Simulation summary

low cristobalite (silicon(IV) oxide) was studied in HSE06, where its calculated smallest direct gap equals 7.337 eV. Measurements on SiO2 (P42/mnm) find an optical gap of 8.75 eV (single crystal, 290 K, optical absorption threshold). Within PBEsol, lanthanum(III) fluoride (Pmmn) is found to have a calculated smallest direct gap of 5.939 eV. When LaF3 (P-3c1) is measured, the band gap is 9.7 eV. W2N3I3 (Pm) (on the lattice of U2N3I3) was studied in HSEsol, where its calculated smallest direct gap equals 0.958 eV. CdGeK₂Se₄ (I4̄) was studied in PBEsol+D3 (remark: doubtful: it relaxed to a cell whose proportions differ from the given one's by over 8%), where its calculated smallest direct gap equals 1.429 eV. carbon ditelluride (P4₂/mnm) (2 GPa) was studied in HSE06, where its calculated smallest direct gap equals 0.959 eV. ClH₂ISi (Pna2₁) was studied in r2SCAN+rVV10, where its calculated smallest direct gap equals 4.463 eV. Within rMS-RPBEl, C6H8Al2O4 (P-1) (-1% uniaxial strain along [001]) is found to have a calculated smallest direct gap of 3.700 eV. Within HSE06, Cu4Hg2SnGeSe8 (Amm2) (on the lattice of Cu4Hg2SnGeS8) is found to have a calculated smallest direct gap of 0.799 eV.